DFT results

Formula  Space group  Case  Functional  Remark  Result  experiment
CuIn8(PF6)7F6  P1  -  DFT-r2SCAN  -  magnetic moment 0.00 μB per atom  -
kyawthuite (BiSbO4)  C2/c  neutral O vacancy, O-rich  DFT-r2SCAN  -  ΔEf 3.57 eV  -
CuHg2GaSe4  I-4  -  r2SCAN+rVV10  -  crystal density 7.07 g/cc; energy relative to competing phases 10 meV atom⁻¹; cohesive energy (E_coh) 2.83 eV atom⁻¹  -
La4N3  R-3m  (0001) surface  rev-vdW-DF2  -  electron work function 3.67 eV  -
Pt5SiSb  P4/mmm  -  DFT-r2SCAN  -  crystal density 16.55 g/cc; energy relative to competing phases 58 meV atom⁻¹; cohesive energy (E_coh) 5.53 eV atom⁻¹; D(EF) 0.43 per eV per atom  -
AsSe2  C2  -  an optimally tuned hybrid with spin-orbit coupling  -  theoretical bandgap 1.92 eV  -
stannite-type Cu2HgSnTe4  -  -  DFT-r2SCAN  -  crystal density 6.57 g/cc; energy relative to competing phases 1 meV atom⁻¹; cohesive energy (E_coh) 2.76 eV atom⁻¹; D(EF) 0.03 per eV per atom  density = 6.7539 g/cm³ (tetragonal, calculated from lattice parameters, X-ray diffraction)
barite-type BaMnO4 (211) surface  -  -  DFT-r2SCAN  -  surface energy 0.37 J/m2  -
Ba2MoO5  P1  -  DFT-r2SCAN  -  self-trapped hole level depth 1.56 eV; EST (hole) 0.70 eV; energy level above the VBM of a hole self-trapped on O 1.56 eV  -
spinel ZnIn2O4  Fd-3m  neutral point defect V_Zn  DFT-r2SCAN  -  total magnetic moment difference (cell with one vacancy minus perfect cell) 2 μB  -
C6H4SBr2  P21/c  -  r2SCAN+rVV10  -  average volume per atom 13.9 Å³/atom  volume = 14.62 Å³/atom (173 K, diffraction)
Cs2CdTe2  Ibam  -  r2SCANh  -  ΔHf -1.14 eV atom⁻¹  -
ordered Mg0.75Zn0.25Te  I-42m  -  DFT-HSE06  -  theoretical lowest direct bandgap 2.93 eV; theoretical electronic band gap Eg with SOC included 2.64 eV  -
Cu2CdSnSe3S  Cm  point defect N_i  r2SCAN, against HSE06's band edges  -  donor ionization energy ΔED from the conduction band edge 0.33 eV; ionization energy of the deepest defect level, measured from the nearer band edge 0.33 eV  -
Sr23MgSn4O32  Cmmm  -  r2SCANh  -  magnetic moment 0.00 μB per atom  -
CaSn2P2  P63/mmc  P vacancy  the study of a defect in DD-RSH-CAM (with r2SCAN+rVV10's lattice and size correction)  -  defect acceptor level above the VBM (DD-RSH-CAM) 0.62 eV; DD-RSH-CAM depth of the deepest anion vacancy defect level, measured from the nearer of the VBM and CBM 0.30 eV; DD-RSH-CAM donor transition level below the conduction band minimum 0.56 eV  -
Ba3YCr4(PO4)8  C2  -  r2SCAN+U  the magnetic order is undecided  largest site-resolved magnetic moment 2.28 μB; saturation magnetization 0.17 T; energy by which FM order is favored over the best competing order 0.0 meV per magnetic atom  -
Mg6HfS8  Fm-3m  (110) surface  DFT-r2SCAN  -  surface energy 0.91 J/m2  -
Ti3TaN4 (100) surface  Pm-3m  -  DFT-r2SCAN  -  surface energy 1.52 J/m2  -
IrZn4  I4/m  -  DFT-r2SCAN  -  magnetic moment 0.00 μB per atom  -
Cu10Hg3Zn2Sn5S20  C2  point defect Zn_i  a hydrogen-like model (on r2SCAN's band mass)  a hydrogen-like estimate  donor ionization energy ΔED from the conduction band edge 0.01 eV; ionization energy of the deepest defect level, measured from the nearer band edge 0.03 eV  -
Ag2CuAsSe4  I-42m  -  DFT-r2SCAN  -  crystal density 5.71 g/cc; cohesive energy (E_coh) 2.93 eV atom⁻¹; D(EF) 0.12 per eV per atom  -
Sc16Cu32Ga15As  Im-3m  -  DFT-PBEsol  -  B0 121 GPa  -
Hf2ZrAs  Cmcm  -  DFT-r2SCAN  -  magnetic moment 0.00 μB per atom  -